Calculated properties

ordered Si₀.₅Sn₀.₂₅Ge₀.₂₅ [Pmm2] (1 + 1 superlattice) was studied in PBEsol, where its average volume per atom equals 23.9 Å^3/atom.
Within PBEsol, InGa₂N₂Sb [Imm2] is found to have a ΔHf of -0.14 eV per atom.
Within PBE, HgZnSeS [R3m] (1 + 1 superlattice) is found to have a ρ of 6.219 g/cm³, an average nearest-neighbor distance of 2.489 Å, an a of 4.112 Å, a lattice parameter c of 20.62 Å, an average bond length from Se to its 4 closest atoms of 2.610 Å and an average bond length from S to its 4 closest atoms of 2.486 Å.
CuAu-I Al₀.₅Ga₀.₅As was studied in optB88-vdW, where its mh* (harmonic average over directions) equals 0.158 m_0.
Within PBEsol, AgAu [P4/nmm] (4 + 4 superlattice) is found to have a ρ of 15.06 g/cm³, an average nearest-neighbor distance of 2.866 Å, an a of 2.881 Å, a lattice parameter c of 16.20 Å, an average bond length from Au to its 12 closest atoms of 2.882 Å and an average bond length from Ag to its 12 closest atoms of 2.868 Å.
ScGaAl₂O₆ [Cm] (1 + 1 superlattice) was studied in mBJ, where its theoretical band-gap energy equals 5.43 eV.
A 2D form of PtTe₂ (two layers, turned 180°, Te over Te) was studied in LDA, where its IP equals 4.81 eV.
Within PBEsol, Sn2GeSi [P-4m2] is found to have an average volume per atom of 27.7 Å^3/atom.
Within r2SCAN, Li₃OCl [Pm3̄m] is found to have a ΔHf of -2.03 eV per atom.
Within PBE+D3(BJ), NbWS₂Te₂ [R3m] (2 + 2 superlattice) is found to have a ΔHf of -0.62 eV per atom.
A 2D form of BP (two layers, parallel, B over B) was studied in revTPSS, where its IP equals 4.87 eV.
Within r²SCAN+rVV10, a sheet of InGaSe2 (remark: doubtful: it includes the strain energy of another functional's geometry) is found to have a ΔHf of -0.58 eV per atom.
Within r2SCAN, a sheet of PtS2 (two layers, turned 180°, S over a deeper S) is found to have a theoretical min. direct gap of 1.571 eV.
ordered RbAu₃PI₀.₅Br₀.₅ [P3m1] (1 + 1 superlattice) was studied in SevenNet-l3i5 (machine-learned potential), where its average volume per atom equals 33.2 Å^3/atom.
Within PBE+D3(BJ), a 2D form of ordered AlSe₀.₅S₀.₅ (two layers, parallel, Se over S) is found to have a theoretical band-gap energy of 1.77 eV.
Within SevenNet-l3i5 (machine-learned potential), LaScTa₂O₈ [I4̄] is found to have an average volume per atom of 12.8 Å^3/atom.
ordered GaP₀.₅As₀.₅ [Cm] was studied in PBEsol, where its ΔHf equals -0.34 eV per atom.
MoTeSe [R3m] was studied in GW (G0W0 from PBE), where its theoretical band-gap energy equals 0.81 eV.
Within PBE, rock-salt HfN [Fm-3m] is found to have an electronic DOS in a window of about ±0.4 eV centered on the Fermi energy of 0.299 states/eV per atom.
KLiTa2O6 [R3] was studied in PBEsol (remark: doubtful: the cell is unstable against strain in DFT), where its C11 equals 148.1 GPa, its C12 equals 25.52 GPa, its C13 equals 31.82 GPa, its C33 equals 213.6 GPa and its C44 equals -277.9 GPa.
Within PBEsol, defect chalcopyrite HgAl₂S₄ is found to have an average volume per atom of 22.1 Å^3/atom. Experimentally, it has a volume of 22.07 Å³/atom (diffraction).
ordered NaTa₀.₅Nb₀.₅O₃ [Pmm2] (2 + 2 superlattice) was studied in PBEsol, where its average volume per atom equals 12.3 Å^3/atom.
Within Stillinger-Weber (force field), Zn2TeS [P-4m2] is found to have an average volume per atom of 24.2 Å^3/atom.
Within r2SCAN, matlockite-type BaFI [P4/nmm] is found to have a static dielectric constant of 9.2. In the lab, it shows a static permittivity of 8.8.
Within LDA, a 2D form of MoS₂ is found to have an IP of 6.04 eV.
Within HSE06@PBE, a 2D form of ordered InSe₀.₅S₀.₅ (two layers, parallel, Se over a hollow) is found to have a theoretical min. direct gap of 1.853 eV.
Within MACE-MPA-0 (machine-learned potential), BaNi₂AsP [Cmme] (2 + 2 superlattice) is found to have an average volume per atom of 19.4 Å^3/atom.
Within PBE, a 2D form of PtSSe (two layers, turned 180°, Se over Se) (remark: doubtful) is found to have an IP of 5.87 eV.
ordered GeS₀.₅Se₀.₅ [Cm] was studied in LAK (remark: doubtful), where its mh* (harmonic average over directions) equals 0.067 m_0.
Within PBE, TiGaAl2Sb2As2 [Pmm2] (4 + 4 superlattice) is found to have a max. atomic spin moment ms of 0.843 Bohr magnetons.
fcc Ag was studied in PBEsol, where its average volume per atom equals 16.6 Å^3/atom. In the lab, Ag (Fm-3m) shows a volume of 16.87 Å³/atom (diffraction).
Mg₃In₃SiGe [P1] (2 + 2 superlattice) was studied in PBE, where its ΔHf equals 0.03 eV per atom.